- NaO6SbSc2 [R3]: LDA volume per atom 11.7 A^3/atom
- skippenite (Bi2Se2Te) [R-3m]: HSE06+D3 volume per atom 30.9 A^3/atom; vs measured: volume 29.43 Å³/atom (diffraction)
- As5In6P [R3]: GGA-PBEsol volume per atom 27.7 A^3/atom
- SC16 GaAs [Pa-3], +2% uniaxial strain along [110]: r²SCAN volume per atom 21.3 A^3/atom; vs measured: unstrained GaAs (F-43m): volume 22.59 Å³/atom (diffraction)
- silane [I-43m], (111) plane strained biaxially by -2.4%: HSE06+D3 (remark: doubtful: two programs disagree under rVV10) volume per atom 13.5 A^3/atom
- CaGeNaTl [F-43m]: r²SCAN volume per atom 25.0 A^3/atom
- ErTl3 [Pm-3m]: PBEsol+U volume per atom 26.4 A^3/atom; vs measured: volume 25.32 Å³/atom (diffraction)
- Ga7P5Sb2 [R3m]: optB88-vdW volume per atom 23.6 A^3/atom
- Ag4BiNi4 [I4/mmm]: PET-OMat-S (machine-learned potential) volume per atom 15.7 A^3/atom
- Mg2O8Sb2Sr [P-3]: r²SCAN volume per atom 17.2 A^3/atom
- LaMn2Si2N [Cmmm], -0.5% uniaxial strain along [100]: MACE-MPA-0 (machine-learned potential) volume per atom 14.3 A^3/atom
- Al2LaO6Y [R32]: GGA-PBEsol volume per atom 10.5 A^3/atom
- CsCl-type AgLi: MACE-MPA-0 (machine-learned potential) volume per atom 16.1 A^3/atom; vs measured: volume 15.90 Å³/atom (diffraction)
- Mg6LaSc [P4/mmm]: PET-OMAD-S (machine-learned potential) volume per atom 24.1 A^3/atom
- GeIn4S3 [I4/mmm]: GGA-PBEsol volume per atom 21.6 A^3/atom
- AgAu3Bi2In3 [C222_1]: GGA-PBEsol volume per atom 24.5 A^3/atom
- PdRh5Ti2 [I4/mmm]: BEEF-vdW volume per atom 14.5 A^3/atom
- Gd6O12Ta [R-3]: SevenNet-l3i5 (machine-learned potential) volume per atom 14.4 A^3/atom
- TeSeO4 [Ima2]: r²SCAN volume per atom 15.6 A^3/atom; vs measured: TeSeO4 (P1): volume 15.14 Å³/atom (diffraction)
- CaO6Pd2Sr [Amm2], -2.4% axial strain in the [010] direction: MACE-MPA-0 (machine-learned potential) volume per atom 12.0 A^3/atom
- Rh5Pd2Zn [I4/mmm]: GGA-PBEsol volume per atom 13.7 A^3/atom
- Co9HfZr2 [R-3m], (0001) plane strained biaxially by -1%: GGA-PBEsol volume per atom 12.3 A^3/atom
- MoS4Sr [I4_1/amd], (001) plane strained biaxially by +4.5%: HSE volume per atom 31.5 A^3/atom
- BiF6In [R-3]: GGA-PBEsol (remark: doubtful: it relaxed to a cell whose proportions differ from the given one's by over 8%) volume per atom 17.8 A^3/atom
- N3ScW [R3c]: HSE volume per atom 11.5 A^3/atom
- tellurium dioxide [P4_2/mbc]: r2SCAN+D3(BJ) volume per atom 16.0 A^3/atom; vs measured: TeO2 (P41212): volume 14.66 Å³/atom (diffraction)
- Zr2HgSn [P4/mmm]: TM volume per atom 21.2 A^3/atom
- C2Mo2N3Ti3 [R3m], at 5 gigapascals: GGA-PBEsol volume per atom 9.5 A^3/atom
- C5Si4Ta [P3m1]: GGA-PBEsol volume per atom 11.1 A^3/atom
- AgIn2Zn [R-3m], (0001) plane strained biaxially by -2.4%: PET-OMAD-S (machine-learned potential) volume per atom 19.5 A^3/atom
- Bi2Hf6Zn [P-62m]: SevenNet-0 (machine-learned potential) volume per atom 22.3 A^3/atom
- MnAl2Ge [Cmcm], spins alternating (001) planes: GGA-PBEsol volume per atom 14.4 A^3/atom